{"compound": "monoclinic PtSe8Sn2Zr", "space_group": "C2/m, no. 12", "method": "DFT (PBEsol)", "remark": "doubtful: the gap is so narrow that the bands may be crossed or inverted", "calculated band gap [eV]": 0.0}
{"compound": "tetragonal GeS2Sn", "space_group": "P4/mmm, no. 123", "method": "PET-OMAD-S (machine-learned potential)", "volume [Å³ per atom]": 21}
{"compound": "orthorhombic GeO4Si", "space_group": "Cmmm, no. 65", "system": "ε_biax = -1% in the (001) plane", "method": "DFT (PBEsol)", "static dielectric constant": 12}
{"compound": "Al2SeS", "space_group": "P-6m2", "system": "+0.75% biaxial strain in the (0001) plane", "method": "PBE+D3(BJ)", "lowest optical phonon at the zone centre (negative if imaginary) [cm⁻¹]": 25.45, "mean electronic relative permittivity": 6.363}
{"compound": "rhombohedral PbSSeZn", "space_group": "R3m, no. 160", "method": "AM05", "formation energy [eV per atom]": -0.5}
{"compound": "orthorhombic O3PbZr", "space_group": "Amm2, no. 38", "system": "ε_biax = -3% in the (001) plane", "method": "GLLB-SC", "electron effective mass [electron masses]": 0.41}
{"compound": "tetragonal Cd2Rh", "space_group": "P4/mmm, no. 123", "method": "MACE-MPA-0 (machine-learned potential)", "lowest optical phonon at the zone centre (negative if imaginary) [cm⁻¹]": 82.31}
{"compound": "trigonal Mn2Te3Zn", "space_group": "P-3m1, no. 164", "method": "DFT-LDA", "density of states within about 0.2 eV of the Fermi level [states/eV per atom]": 0.698, "spin polarisation near the Fermi level [%]": -33.13, "largest spin moment on one atom [μB]": 3.421}
{"compound": "tetragonal BaCu4O4Pb", "space_group": "I-4m2, no. 119", "method": "revPBE", "remark": "doubtful", "hole mass (harmonic mean over directions) [m_e]": 2.210}
{"compound": "Ge2SiN4", "space_group": "Pm", "method": "AM05", "electron effective mass [electron masses]": 0.34}
{"compound": "trigonal AlAs3GaIn", "space_group": "P3m1, no. 156", "method": "SevenNet-0 (machine-learned potential)", "bulk modulus [GPa]": 53}
{"compound": "tetragonal AsNb", "space_group": "I41md, no. 109", "system": "ε_biax = -2.4% in the (001) plane", "experiment": "unstrained AsNb (non-centrosymmetric body-centred tetragonal (AsNb type), I41md): highest zone-centre phonon 268.2 cm⁻¹ (single crystal, 300 K, polarized micro-Raman)", "method": "DFT (PBEsol)", "remark": "without LO-TO splitting", "highest zone-center phonon [cm⁻¹]": 289}
{"compound": "β-N4Sn3", "space_group": "P63/m, no. 176", "method": "DFT (PBE)", "volume [Å³ per atom]": 17}
{"compound": "SnZnS2", "space_group": "R3m", "system": "on the lattice of SnZnSe2", "method": "rev-vdW-DF2", "calculated smallest direct gap [eV]": 1.185}
{"compound": "rhombohedral GaP", "space_group": "R-3m, no. 166", "system": "ε_biax = +3.6% in the (0001) plane", "experiment": "unstrained GaP (F-43m): volume 20.24 Å³/atom (diffraction)", "method": "MACE-MPA-0 (machine-learned potential)", "volume [Å³ per atom]": 22}
{"compound": "GaTe", "system": "sheet, under an in-plane biaxial strain of +2.4%", "method": "DFT (PBEsol)", "remark": "without LO-TO splitting", "highest zone-center phonon [cm⁻¹]": 276}
{"compound": "Ta3Zn", "space_group": "Pmm2", "method": "DFT (PBEsol)", "density of states within about 0.2 eV of the Fermi level [states/eV per atom]": 0.904}
{"compound": "purple plague (Al2Au)", "method": "PET-OMAD-S (machine-learned potential)", "lowest optical phonon at the zone centre (negative if imaginary) [cm⁻¹]": 221.3}
{"compound": "ilmenite-type MnGeO3", "space_group": "R-3", "system": "+1% uniaxial strain along [0001]", "experiment": "unstrained MnGeO3 (R-3): ordered moment 4.6 μB (for Mn, 4.2 K, time-of-flight neutron powder diffraction)", "method": "DFT (PBEsol)", "largest spin moment on one atom [μB]": 4.279, "energy relative to the unstrained cell [meV/atom]": 0.570, "uniaxial stress, positive in tension [GPa]": 1.939}
{"compound": "trigonal AlIrTi", "space_group": "P3m1, no. 156", "method": "DFT (PBE)", "elastic constant C13 [GPa]": 109.3, "elastic constant C33 [GPa]": 317.6, "elastic constant C44 [GPa]": 39.25, "Poisson's ratio (Hill average)": 0.351, "longitudinal speed of sound in a polycrystal [km/s]": 4.929, "transverse speed of sound in a polycrystal [km/s]": 2.363}
{"compound": "Ge5Si9", "space_group": "Imm2", "system": "+1.12% shear strain between [100] and [001]", "method": "DFT (PBEsol)", "mean distance to the nearest neighbour [Å]": 2.376, "shortest distance from Ge to its first shell of neighbours [Å]": 2.391, "longest distance from Ge to its first shell of neighbours [Å]": 2.435}
{"compound": "MgRuO3", "space_group": "Pnma", "method": "r²SCAN+rVV10", "magnetic moment [μB per atom]": 0.4}
{"compound": "delafossite AgCoO2", "space_group": "R-3m", "method": "DFT (PBE)", "lowest optical phonon at the zone centre (negative if imaginary) [cm⁻¹]": -51.55}
{"compound": "monoclinic HfO2", "space_group": "P21/c", "experiment": "band gap 5.7 eV (monoclinic)", "method": "r2SCAN meta-GGA", "calculated band gap [eV]": 4.5}
{"compound": "triclinic Cu3I6O18V", "space_group": "P-1, no. 2", "method": "PBE+U", "magnetic moment [μB per atom]": 0.1}
{"compound": "orthorhombic F2OPb2", "space_group": "Cmmm, no. 65", "method": "DFT (PBE)", "electron effective mass [electron masses]": 0.20}
{"compound": "monoclinic MoReSe4", "space_group": "P21/m, no. 11", "method": "SCAN", "remark": "doubtful: it includes the strain energy of another functional's geometry", "formation energy [eV per atom]": -0.4}
{"compound": "tetragonal Se6SnSrTi2", "space_group": "P4/mmm, no. 123", "system": "under 1.5 GPa", "method": "DFT (PBE)", "volume [Å³ per atom]": 25}
{"compound": "Pb5SSe4", "space_group": "I4/mmm", "system": "-2.25% biaxial strain in the (110) plane", "method": "DFT (PBEsol)", "strain normal to the (110) plane [%]": 0.351}
{"compound": "hexagonal BiP", "space_group": "P63mc, no. 186", "method": "r2SCAN meta-GGA", "volume [Å³ per atom]": 32}
{"compound": "tetragonal HfSe4Zr", "space_group": "I-4m2, no. 119", "system": "biaxially strained by +2.25% in the (001) plane, cell otherwise fixed", "method": "DFT (PBEsol)", "calculated band gap [eV]": 0.0}
{"compound": "corundum-type In2S3", "system": "ε_biax = +1% in the (10-10) plane", "experiment": "unstrained In2S3 (R-3c): volume 21.83 Å³/atom (diffraction)", "method": "rev-vdW-DF2", "volume [Å³ per atom]": 23}